Computed values

orthorhombic LaSO (space group Cmce) by DFT (r2SCAN) => average volume per atom 19.5 A^3/atom [experiment: volume 19.43 Å³/atom (diffraction)]
rutile TiO2 by Buckingham (force field) => average volume per atom 10.1 A^3/atom [experiment: volume 10.38 Å³/atom (diffraction)]
triclinic Ga2Cu2SSe3 (space group P1) by DFT (r2SCAN) => average volume per atom 21.0 A^3/atom
TiV2W (space group Immm), -3% biaxial strain in the (100) plane by DFT (PBEsol) => average volume per atom 14.0 A^3/atom
monoclinic OsKOBr4 (space group C2/m), -2.4% uniaxial strain along [001] by vdW-DF-cx => average volume per atom 24.4 A^3/atom
orthorhombic cesium platinum telluride (Cs2PtTe2) (space group Immm) by DFT (PBEsol) => average volume per atom 37.0 A^3/atom
orthorhombic strontium manganese nitride (SrMn2N3) (space group Cmcm) by DFT (PBEsol) => average volume per atom 13.5 A^3/atom
monoclinic Sc6TeSe4 (space group C2/m) by r2SCAN+rVV10 => average volume per atom 21.8 A^3/atom